DFT results

Co3AlY2 (R-3m), constrained to the Y2FeCo3 lattice by MS2 => density of states within about 0.2 eV of the Fermi level 0.921 states/eV per atom
ScSbRu2O6 (C2/m) by LDA => density of states within about 0.2 eV of the Fermi level 0.563 states/eV per atom
MnS2 (P63mc), -1.2% (0001) biaxial strain by optB88-vdW => density of states within about 0.2 eV of the Fermi level 0.473 states/eV per atom, spin polarisation near the Fermi level -11.15 %, largest spin moment on one atom 2.765 μB [observed: unstrained MnS2 (pyrite, Pa-3): ordered moment 5 μB (for Mn)]
Ag4CuIn3 (P3m1), -0.8% biaxial strain in the (11-20) plane by optB88-vdW => density of states within about 0.2 eV of the Fermi level 0.283 states/eV per atom
Pb2Sn2CdS5 (R3m), on the lattice of Pb2Sn2ZnS5 by vdW-DF-cx => density of states within about 0.2 eV of the Fermi level 0.018 states/eV per atom
RhW5 (P4/mmm), constrained to the Cr5Rh lattice by PBEsol => density of states within about 0.2 eV of the Fermi level 0.616 states/eV per atom, shear modulus (Hill average) 216.9 GPa, Young's modulus (Hill average) 600.2 GPa, elastic constant C11 1079 GPa, elastic constant C12 727.1 GPa, elastic constant C13 796.4 GPa
SnMn3 (Pm-3n) by r2SCAN+rVV10 (remark: not the ground state) => density of states within about 0.2 eV of the Fermi level 0.595 states/eV per atom, spin polarisation near the Fermi level -65.57 %, largest spin moment on one atom 3.811 μB, energy relative to the P63/mmc structure 32.51 meV/atom [observed: SnMn3 (hexagonal, AB-stacked breathing kagome, P63/mmc): ordered moment 3 μB (for Mn, neutron diffraction)]
Sn2Ni2SrBa (Cm), (001)-plane biaxial strain: +1.5%, cell clamped out of plane by PBEsol => density of states within about 0.2 eV of the Fermi level 0.572 states/eV per atom, energy relative to the unstrained cell 3.825 meV/atom, mean in-plane stress, positive in tension 1.641 GPa